Computed values

Experimentally, WS2 (P63/mmc) has a volume of 17.68 Å³/atom (diffraction). rev-vdW-DF2 gives 2H-WS2 [P6_3/mmc] an average volume per atom of 18.0 Å3/atom.